Measurements on PtSe2 (layered 1T, P-3m1) find a band gap of 1.8 eV (monolayer, scanning tunneling spectroscopy). At the optB88-vdW level, a 2D sheet of platinum diselenide (PtSe2) (space group R-3m, no. 166) (layer count 2) shows a computed electronic band gap of 0.81 eV.
At the EAM (force field) level, the Pt4NiCu5(110) surface (space group C2/m, no. 12) (thickness t = 10.9 Å) shows a surface energy σ of 2.62 J/m^2.
According to r2SCAN, Fe(Ni) in MgNiSi3 (space group C2/m, no. 12) (1/10 substitution) has a substitutional energy of 0.79 eV.
When Y2O3 (cubic, Ia-3) is measured, the mean surface energy is 1.66 J/m² (surface enthalpy). According to HSE06, the Gd2S3-type yttrium oxide(001) surface (space group Pnma, no. 62) (thickness t = 12.8 Å) has a surface energy σ of 1.88 J/m^2.
According to HSE12s, the Al2MoO6(100) surface (space group P42/mnm, no. 136) (thickness t = 4.5 Å) has an IP of 8.86 eV.
According to MACE-MPA-0 (machine-learned potential), K substituting for Rb in RbUO3 (space group Pm-3m) (1 in 8) has a substitutional energy of -0.18 eV.
At the optB88-vdW level, the K2Pd3Te4(001) surface (space group Fmmm, no. 69) (thickness t = 20.2 Å) shows a surface energy σ of 0.20 J/m^2.
At the r2SCAN+rVV10 level, Ca(Fe)^× in Ba3CaFe2O9 (space group P-3m1, no. 164) (30-atom simulation cell) (remark: doubtful: the moment doesn't fit the electron count, so bands are partly filled on this k-mesh) shows a net spin magnetic moment per cell of 2.25 Bohr magnetons and a max. atomic spin moment m_s of 2.362 Bohr magnetons.